First-principles data

1. Li2ThN2 (lithium thorium nitride) (space group P-3, trigonal), at 3 GPa: MACE-MPA-0 (machine-learned potential) volume 12.7 Å³ per atom [experiment: Li2ThN2 (P-3) at ambient pressure: volume = 13.11 Å³/atom (diffraction)]
2. CoNi3Si8 (cobalt nickel silicide) (space group Pm-3m, cubic), +1% biaxial strain in the (001) plane: DFT-PBE energy relative to the unstrained cell 1.775 meV/atom, mean in-plane stress, positive in tension 2.086 GPa
3. NbAl3 intermetallic (space group I4/mmm, tetragonal): DFT-PBEsol density of states within about 0.2 eV of the Fermi level 0.351 states/eV per atom
4. MgZnO2 (magnesium zinc oxide) (space group P3m1, trigonal): DFT-r2SCAN mean electron mass 0.28 electron masses
5. cubic perovskite MgCsF3: DFT-r2SCAN (remark: without LO-TO splitting) top optical phonon 303 cm⁻¹
6. KScHf2O6 (space group Amm2): DFT-PBEsol density 6.593 g/cm³, mean distance to the nearest neighbour 2.075 Å, lattice constant a 8.121 Å, lattice constant b 5.638 Å, lattice constant c 5.908 Å, mean distance from the Sc site to its 11 nearest neighbours 2.683 Å
7. MnFe2Ni intermetallic (space group P4mm, tetragonal): MEAM (force field) shear modulus (Hill average) 51.91 GPa, Young's modulus (Hill average) 141.0 GPa, elastic constant C11 267.9 GPa, elastic constant C12 87.61 GPa, elastic constant C13 140.5 GPa, elastic constant C33 213.2 GPa
8. cubic LaAlO3: r²SCAN+D3(BJ)-ATM+SOC volume 10.8 Å³ per atom [experiment: volume = 11.08 Å³/atom (diffraction)]
9. SrZrO2 (strontium zirconium oxide) (space group R3m, rhombohedral): DFT-r2SCAN energy of formation -2.66 eV per atom
10. AlInPAs (space group R3m, rhombohedral), +2% biaxial strain in the (0001) plane: GFN1-xTB (tight binding) lowest optical phonon at the zone centre (negative if imaginary) 21.85 cm⁻¹
11. CaLuCrO4 (calcium lutetium chromium oxide) (space group Cmcm, orthorhombic): DFT-r2SCAN net moment 0.00 μB per atom
12. As2Te3, 2D sheet: DFT-r2SCAN ionization potential 4.93 eV
13. TaZrTi2Si4 (space group Pmmm): DFT-PBE (remark: doubtful: it includes the strain energy of another functional's geometry) energy of formation -0.43 eV per atom
14. CaCdZnTe3 (calcium cadmium zinc telluride) (space group P3m1, trigonal): DFT-PBE volume 36.5 Å³ per atom
15. AgCuMn2As2 (silver copper manganese arsenide) (space group Pm, monoclinic): DFT-PBE net moment 0.00 μB per atom
16. Ca2SrSnF8 (space group P4mm): PBE+D3(BJ) mean electron mass 1.30 electron masses